compound & space group & system & method & remark & result & experiment \\
\hline
MgZnO2 & R-3m & +2% uniaxial strain along [0001] & DFT (r2SCAN) & - & computed smallest direct gap 2.860 eV & MgZnO2 (alloy, P63mc): band gap = 4.5 eV (film) \\
Cu5Ni & P-6m2, #187 & - & DFT (PBE) & - & density 8.844 g/cm³; mean distance to the nearest neighbour 2.539 Å; lattice constant a 2.545 Å; mean distance from the Cu site to its 12 nearest neighbours 2.557 Å & - \\
MgAgAl2 & P-6m2, #187 & at 6 GPa & DFT-LDA & - & volume 20.0 Å³/atom & - \\
IrCuAl & P3m1 & - & DFT (PBEsol) & - & density of states within about 0.2 eV of the Fermi level 0.440 states/eV per atom; mean Fermi velocity 5.581 10⁵ m/s & - \\
TaCrN2 & Imm2, #44 & on the lattice of TaNbN2 & SCAN & - & net magnetic moment 0.27 μB/atom & - \\
Gd6Ru2Ga & Immm & - & PBE+U & - & net magnetic moment 4.89 μB/atom & - \\
W2Mo & P-3m1, #164 & - & DFT (PBE) & - & volume 16.1 Å³/atom & - \\
Sc2AlBN4 & P3m1, #156 & at 8 GPa & DFT (PBEsol) & - & lattice constant a 3.162 Å; lattice constant c 9.994 Å; density 3.526 g/cm³; mean distance to the nearest neighbour 1.791 Å & - \\
GaAl5As6 & P3m1, #156 & - & DFT (PBE) & - & hole mass (harmonic mean over directions) 0.206 m_e & - \\
InGa2AlO6 & R3, #146 & -0.5% biaxial strain in the (0001) plane & DFT (PBE) & - & energy relative to the unstrained cell 0.771 meV/atom; mean in-plane stress, positive in tension -2.081 GPa & - \\
GaAl2Sb2As & Imm2, #44 & - & PW91 & - & computed smallest direct gap 0.426 eV & - \\
ReSeTe & - & two-dimensional crystal & DFT (PBEsol) & - & density of states within about 0.2 eV of the Fermi level 0.291 states/eV per atom & - \\
ceria (CeO2) & - & +1.5% biaxial strain in the (111) plane & CHGNet 0.3.0+D3(BJ) (machine-learned potential) & - & volume 13.5 Å³/atom & unstrained CeO2 (Fm-3m): volume = 13.18 Å³/atom (298 K, diffraction) \\
Be12V & I4/mmm & +1% biaxial strain in the (001) plane & DFT (PBEsol) & - & volume 8.5 Å³/atom & - \\
Sn3GeS8 & - & sheet, +3% uniaxial strain along a shortest lattice vector, other dimensions held & DFT (PBE) & - & electron affinity 5.96 eV & - \\
anatase-type SnO2 & - & - & DFT (PBEsol) & - & lowest optical phonon at the zone centre (negative if imaginary) 144.3 cm⁻¹; mean electronic relative permittivity 4.183 & SnO2 (rutile, P42/mnm): electronic permittivity = 4 (directional average) \\
PbMgSSe & R3m, #160 & - & BLYP & - & mean electron effective mass 0.40 m_e & - \\
MnFeNi6 & Fm-3m, #225 & -2.25% biaxial strain in the (001) plane, other dimensions held & DFT (PBEsol) & - & net magnetic moment 1.18 μB/atom & - \\
Ag3Cu9Sn4 & Pm, #6 & - & RPBE & - & formation energy 0.06 eV/atom & - \\
HfSnO4 & Cmmm, #65 & -2.25% biaxial strain in the (001) plane & DFT (PBEsol) & - & lattice constant a 6.621 Å; lattice constant b 6.671 Å; lattice constant c 3.246 Å; density 8.365 g/cm³; mean distance to the nearest neighbour 2.036 Å; shortest distance from O to its first shell of neighbours 2.031 Å & - \\
TaSe2 & C2/m, #12 & - & PBE+D3(BJ) & - & formation energy -0.80 eV/atom & - \\
Ga2NP & P-4m2 & -3.6% uniaxial strain along [100] & DFT (PBE) & - & lowest optical phonon at the zone centre (negative if imaginary) 124.8 cm⁻¹ & - \\
LaRu2Si2 & I4/mmm, #139 & - & revPBE & - & density of states within about 0.2 eV of the Fermi level 0.447 states/eV per atom & - \\
cubic CsPbBr3 & Pm-3m, #221 & - & r2SCAN+D3(BJ) & - & formation energy -1.65 eV/atom & - \\
L10 TiGa & P4/mmm, #123 & +1.2% biaxial strain in the (001) plane & DFT (PBEsol) & - & lattice constant a 2.813 Å; lattice constant c 3.860 Å; density 6.392 g/cm³; mean distance to the nearest neighbour 2.772 Å; shortest distance from Ga to its first shell of neighbours 2.772 Å; longest distance from Ga to its first shell of neighbours 2.813 Å & - \\
Cu2FeGeTe4 & I-42m, #121 & at 4 GPa & rSCAN & - & net magnetic moment 0.45 μB/atom & - \\
Mo3WS8 & Imm2, #44 & +0.5% biaxial strain in the (010) plane & PBE+D3(BJ) & - & longest distance from Mo to its first shell of neighbours 2.410 Å; strain normal to the (010) plane -0.164 % & - \\
Ni4GeSi3 & Pm, #6 & - & DFT (r2SCAN) & doubtful: it includes the strain energy of another functional's geometry & formation energy -0.41 eV/atom & - \\
CoTi & Pm-3m, #221 & at 6 GPa & DFT (PBEsol) & - & lattice constant a 2.903 Å; density 7.250 g/cm³; mean distance to the nearest neighbour 2.514 Å; mean distance from the Ti site to its 8 nearest neighbours 2.514 Å & CoTi (cP2, Pm-3m) at ambient pressure: a = 3 Å \\
TiO2-II & Pbcn, #60 & +1% uniaxial strain along [001] & MS2 & - & computed band gap 2.99 eV & TiO2 (Pbcn): band gap = 3.18 eV (powder, nanostructure, valence-loss EELS and UV-VIS diffuse reflectance) \\
Mo3VS8 & P-6m2, #187 & -1.5% biaxial strain in the (0001) plane & PBE+D3(BJ) & - & strain normal to the (0001) plane 0.557 % & - \\
GePb2 & P-3m1, #164 & - & PET-OMat-S (machine-learned potential) & - & formation energy 0.28 eV/atom & - \\